F1 O4 Rb3 W1 (I4/mcm) by r2SCAN => cell volume per atom 20.2 Å³ per atom
F6 Ni1 Pt1 (R-3) by r2SCAN => cell volume per atom 11.9 Å³ per atom [observed: volume = 12.00 Å³/atom (diffraction)]
In2 K1 Pd3 (P6/mmm) by r2SCAN => cell volume per atom 21.3 Å³ per atom
Ca1 Ga2 Ni4 (P42/mnm) by r2SCAN => cell volume per atom 14.0 Å³ per atom
In4 Mg3 Rh8 Sn3 (Cmmm) by r2SCAN => cell volume per atom 16.9 Å³ per atom
Nb4 Si1 Sn2 V1 (I4/mcm) by PBE => cell volume per atom 17.7 Å³ per atom
Ac2 As1 Mg1 Si1 (P4/nmm) by r2SCAN => cell volume per atom 29.7 Å³ per atom
Ba3 O1 Pt1 (P3m1) by r2SCAN+rVV10 => cell volume per atom 34.2 Å³ per atom
Al3 Si1 U1 (P2/m) by r2SCAN => cell volume per atom 18.3 Å³ per atom
Cu1 Lu8 Na7 S16 (Cm) by r2SCAN => cell volume per atom 21.4 Å³ per atom
AcInSi (I41md) by r2SCAN => cell volume per atom 27.9 Å³ per atom
Cs2CdCl4 (I4/mmm) by LDA => cell volume per atom 30.8 Å³ per atom [observed: volume = 33.36 Å³/atom (diffraction)]